We ran PET-MAD-S 1.6 (machine-learned potential) on Ga2S2Se (space group Imm2) (+1.2% biaxial strain in the (100) plane) (remark: without LO-TO splitting) and found that its ω_max(Γ) is 329 cm-1.
When Fe (space group Fm-3m, No. 225) is calculated with DFT (PBE), the volume is 10 Å³ per atom. Experiment gives Fe (Im-3m) a volume of 11.64 Å³/atom (10 K, diffraction).
We ran PBEsol+U on GeO6Sr2Ti (space group Fm-3m, No. 225) (remark: without LO-TO splitting) and found that its ω_max(Γ) is 816 cm-1.
We ran PET-OMAD-S (machine-learned potential) on As2Ga3Sb (space group I-4m2, No. 119) and found that its heat of formation is -0.2 eV/atom.
We ran revPBE on MgO2Zn (space group P-6m2, No. 187) and found that its calculated bandgap is 1.5 eV. In experiments on Mg0.5Zn0.5O (alloy), the band gap is 4.5 eV (film, metastable solid solution).
We ran DFT (PBE) on β-N4Sn3 (space group P63/m, No. 176) (remark: doubtful) and found that its arithmetic mean of the Voigt and Reuss shear moduli is 34.64 GPa, its Hill-averaged Young's modulus is 93.77 GPa, its elastic modulus C11 is 142.1 GPa, its elastic modulus C12 is 96.25 GPa, its elastic modulus C13 is 62.81 GPa and its elastic modulus C33 is 240.7 GPa. In the lab, N4Sn3 (γ, spinel, Fd-3m) shows a shear modulus of 64 GPa (nanoindentation).
When S8Sn2TiZr (space group P2/m, No. 10) (using the ZrTiSn2Se8 cell parameters) is calculated with DFT (PBE), the average DOS within approximately ±0.4 eV of the Fermi level is 0.188 states/eV per atom.
When BrMg2P (space group P-6m2, No. 187) is calculated with DFT (PBE) (remark: doubtful: it includes the strain energy of another functional's geometry), the heat of formation is -0.2 eV/atom.
When B3Ga2InN6 (space group P3m1, No. 156) (under 4.5 GPa pressure) is calculated with DFT (PBE), the volume is 9 Å³ per atom.
When C2NbSi (space group P3m1, No. 156) is calculated with PET-MAD-S 1.6 (machine-learned potential) (remark: without LO-TO splitting), the ω_max(Γ) is 755 cm-1.
We ran DFT (PBE) on rock-salt PbSe (space group Fm-3m) (-2% biaxial strain in the (111) plane) (remark: doubtful: the gap is so narrow that the bands may be crossed or inverted) and found that its calculated bandgap is 0.1 eV. Measurements on unstrained PbSe (halite, Fm-3m) find a band gap of 0.27 eV.
When Co6NiPt (space group P-6m2, No. 187) ([0001] axis strained uniaxially by +0.8%) is calculated with DFT (PBEsol), the ⟨ε_⊥⟩ is -0.186 %.